Computed values

Calculations on BaSrZrNbO6 (P4mm, No. 99) with SevenNet-0 (machine-learned potential) yield a lowest optical phonon at the zone centre (negative if imaginary) of 32.23 cm⁻¹. With rev-vdW-DF2, we obtain for MoVP2I2 (P-6m2, No. 187) a lattice constant a of 3.654 Å, a lattice constant c of 12.38 Å, a density of 5.369 g/cm³, a mean distance to the nearest neighbour of 2.546 Å, a shortest distance from P to its first shell of neighbours of 2.236 Å and a longest distance from P to its first shell of neighbours of 2.387 Å. Calculations on the yttrium lutetium gallium nitride Y2Lu5GaN8 (P4/mmm, No. 123) with DFT-r2SCAN (remark: without LO-TO splitting) yield a highest zone-center phonon frequency of 590 cm-1. Calculations on chromium(II,III) fluoride (C2/c, No. 15) (collinear AFM, moments changing sign from one (110) plane to the next) with DFT-PBE yield a density of 3.487 g/cm³ and a mean distance to the nearest neighbour of 1.930 Å. With DFT (LDA), we obtain for ZrPtSe4 (P-3m1) (-2% uniaxial strain along [11-20]) a density of states within about 0.2 eV of the Fermi level of 0.173 states/eV per atom. With DFT-PBE, we obtain for Ba2ZrTiO6 (P4/mmm) (+1.5% biaxial strain in the (110) plane) a hole mass (harmonic mean over directions) of 1.324 m_e, an energy relative to the unstrained cell of 5.645 meV/atom and a mean in-plane stress, positive in tension of 4.402 GPa. With PET-OMAD-S (machine-learned potential), we obtain for In3GaSb2As2 (P-4m2, No. 115) a bulk modulus of 48 GPa. Calculations on body-centered cubic cobalt with DFT-PBE yield a density of states within about 0.2 eV of the Fermi level of 1.402 states/eV per atom, a mean Fermi velocity of 3.477 10⁵ m/s, a spin polarisation near the Fermi level of -79.35 % and a largest spin moment on one atom of 1.814 μB. Experimentally, Co (Im-3m) has an ordered moment of 1.7 μB (film, for Co). With CHGNet 0.3.0 (machine-learned potential), we obtain for anatase-type tin dioxide (I41/amd, No. 141) a volume of 14 Å³/atom. As measured, SnO2 (P42/mnm) has a volume of 11.97 Å³/atom (diffraction). Calculations on the cadmium zinc titanium selenide CdZnTiSe4 (I-4, No. 82) (ε_biax = +3% in the (001) plane, all other strains zero) with PET-OMAD-S (machine-learned potential) yield an energy relative to the unstrained cell of 9.803 meV/atom and a mean in-plane stress, positive in tension of 1.929 GPa. Calculations on NaCl-type tin antimonide (uniaxial strain ε = -1% along [001]) with SCAN yield a density of states within about 0.2 eV of the Fermi level of 0.432 states/eV per atom, a mean Fermi velocity of 14.18 10⁵ m/s, an energy relative to the unstrained cell of 1.359 meV/atom and a uniaxial stress, positive in tension of -1.498 GPa. With PET-OMat-S (machine-learned potential), we obtain for the titanium aluminum nitride TiAlN2 (P3m1, No. 156) a shear modulus (Hill average) of 88.00 GPa, a Young's modulus (Hill average) of 228.8 GPa, an elastic constant C11 of 324.5 GPa, an elastic constant C12 of 126.2 GPa, an elastic constant C13 of 123.4 GPa and an elastic constant C33 of 322.2 GPa. As measured, Ti0.5Al0.5N (alloy) has a Young's modulus of 450 GPa (film, approximate, sputtered coating, residual stress -1.5 GPa). With LDA (VWN), we obtain for the scandium aluminum nitride ScAl5N6 (C2/m, No. 12) a calculated band gap of 2.5 eV. Calculations on intermetallic Mo3Fe3Sn2 (Amm2, No. 38) (uniaxial strain ε = -2.4% along [001]) with MACE-MPA-0 (machine-learned potential) yield an energy relative to the unstrained cell of 1.807 meV/atom and a uniaxial stress, positive in tension of -1.319 GPa. With DFT-PBE, we obtain for the cadmium zinc oxide CdZn5O6 (P3m1, No. 156) (-1.5% (0001) biaxial strain) a calculated smallest direct gap of 0.174 eV. Calculations on BST50 (Fm-3m, No. 225) with DFT-HSE06 (remark: doubtful: the cells may differ in a second way, such as a distortion that only some of them made, so their differences needn't come from the stated change) yield a calculated band gap of 3.3 eV. In the lab, Ba0.5Sr0.5TiO3 (alloy, Pm-3m) shows an optical gap of 3.05 eV (film, spin-coated at 5500 rpm on Si(100), annealed 850 C, reflectance Tauc plot). With TASK, we obtain for the barium titanium lead oxide Ba2TiPbO6 (Fm-3m, No. 225) a mean electron effective mass of 0.36 m_e. Calculations on the magnesium zinc oxide Mg2Zn3O5 (Cm, No. 8) (-2.4% (001) biaxial strain) with DFT-r2SCAN (remark: doubtful) yield a hole mass (harmonic mean over directions) of 0.850 m_e. With PBE+D3(BJ), we obtain for PtSSe (P3m1) a formation energy of -0.4 eV/atom. Calculations on intermetallic AuPb2Sn2 (Ccc2, No. 37) with DFT (LDA) (remark: doubtful: it includes the strain energy of another functional's geometry) yield a formation energy of -0.1 eV/atom. With GFN1-xTB (tight binding), we obtain for the aluminum gallium arsenide AlGa3As4 (Cc, No. 9) an energy relative to the Cm order with 42% unlike pairs of -0.232 meV/atom. Calculations on the calcium manganese phosphide CaMn2P2 (P-3m1, No. 164) (magnetic ordering: ferromagnetic) with DFT-PBE yield a net magnetic moment of 0.7 μB/atom. With r²SCAN+rVV10, we obtain for HfNbCN (R3m, No. 160) (lattice parameters set to HfWCN values) a density of states within about 0.2 eV of the Fermi level of 0.309 states/eV per atom and a mean Fermi velocity of 7.056 10⁵ m/s. Calculations on HfTiN2 (P4/mmm) (+1% biaxial strain in the (100) plane) with revPBE yield a calculated band gap of 0.0 eV. Calculations on intermetallic MnFePtNi9 (Amm2, No. 38) (uniaxial strain ε = +4.5% along [100]) with DFT-PBE yield a density of states within about 0.4 eV of the Fermi level of 1.154 states/eV per atom, a spin polarisation near the Fermi level of -39.11 % and a largest spin moment on one atom of 3.309 μB. Calculations on the potassium lanthanum zirconium oxide KLaZr2O6 (P4/mmm, No. 123) with DFT-HSE06 yield a calculated band gap of 4.5 eV. With DFT-PBE, we obtain for In3BAs4 (Pm) (+4.5% uniaxial strain along [010]) a volume of 26 Å³/atom. Calculations on intermetallic Ru8CuAl7 (I4/mmm, No. 139) with DFT-r2SCAN yield a formation energy of -0.6 eV/atom. With vdW-DF-cx, we obtain for intermetallic RhCo6 (Cmcm, No. 63) (remark: doubtful: it includes the strain energy of another functional's geometry) a formation energy of 0.3 eV/atom. Calculations on an atomically thin sheet of hafnium disulfide (lattice parameters set to TiS2 values) with DFT-r2SCAN yield an ionization energy of 6.1 eV. Calculations on the niobium tungsten molybdenum sulfide NbWMo2S8 (Pmm2, No. 25) (under 6 GPa pressure) with PBE+D3(BJ) yield a lattice constant a of 3.138 Å, a lattice constant b of 11.38 Å, a lattice constant c of 5.440 Å, a density of 6.200 g/cm³, a mean distance to the nearest neighbour of 2.390 Å and a shortest distance from S to its first shell of neighbours of 2.386 Å. Calculations on the vanadium titanium oxide V2Ti2O7 (Ima2, No. 46) with PBE+U yield a largest spin moment on one atom of 1.930 μB.